Calculated properties

* rock-salt barium sulfide (#225): B3LYP (remark: of the electrons alone, at long wavelengths) refractive index 2.04, refractive index anisotropy (Δn) 0.000 [observed: refractive index 2.155 (at 589 nm)]
* normal spinel magnesium aluminate: r2SCANh lattice constant a 8.062 Å [observed: a = 8.08 Å (fcc, 298 K)]
* defect chalcopyrite mercury gallium selenide: r2SCAN calculated VBM–CBM gap 1.39 eV [observed: band gap 1.95 eV (defect chalcopyrite, 298 K)]
* orthorhombic CaZn2 (#74): optB86b-vdW atomic volume 20.5 A^3/atom